Calculated properties

Q: What does rev-vdW-DF2 give for trigonal ordered W0.5Mo0.5SSe in P3m1 ((0001) in-plane biaxial strain of +2.4%)?
A: The average volume per atom is 20.1 Å3/atom.

Q: What does SevenNet-0 (machine-learned potential) give for monoclinic CoPtNi2Si4 in P21/m ((001) in-plane biaxial strain of +1.6%)?
A: The average volume per atom is 13.0 Å3/atom.

Task: estimate the PET-OMat-S (machine-learned potential) result for rhombohedral PbSnSTe in R3m ((11-20) in-plane biaxial strain of +1.2%).
Answer: average volume per atom 30.4 Å3/atom

Task: estimate the PBEsol result for monoclinic YSb2BN4 in Cm (at 6 GPa).
Answer: average volume per atom 12.8 Å3/atom

Task: estimate the PBEsol result for tetragonal ordered Cd0.5Zn0.5Se in P-4m2.
Answer: average volume per atom 25.2 Å3/atom

Task: estimate the GFN1-xTB (tight binding) result for 10H-SiC in P3m1 (uniaxial [0001] strain of +1%).
Answer: average volume per atom 11.4 Å3/atom
When unstrained SiC (P3m1) is measured, the volume is 10.34 Å³/atom (diffraction).

Q: What does PW91 give for monoclinic Ni2Cu5 in C2/m ((001) in-plane biaxial strain of -3%)?
A: The average volume per atom is 11.2 Å3/atom.

Q: What does SevenNet-0 (machine-learned potential) give for tetragonal Mg5Cu2O7 in I4/mmm?
A: The average volume per atom is 9.6 Å3/atom.

Task: estimate the SevenNet-0 (machine-learned potential) result for Ga2Al2SnO8 in C2/m (-1% biaxial strain in the (001) plane).
Answer: average volume per atom 11.2 Å3/atom

Task: estimate the PBE+D3(BJ) result for hexagonal NbSSe in P-6m2 ((0001) in-plane biaxial strain of -0.75%).
Answer: average volume per atom 19.1 Å3/atom

Task: estimate the r²SCAN result for monoclinic ordered GeS0.2Te0.8 in Cm ((001) in-plane biaxial strain of +2.4%).
Answer: average volume per atom 27.4 Å3/atom

Q: What does PET-OMat-S (machine-learned potential) give for Cs2TlVF6 in Fm-3m?
A: The average volume per atom is 20.9 Å3/atom.
Experimentally, it has a volume of 19.68 Å³/atom (diffraction).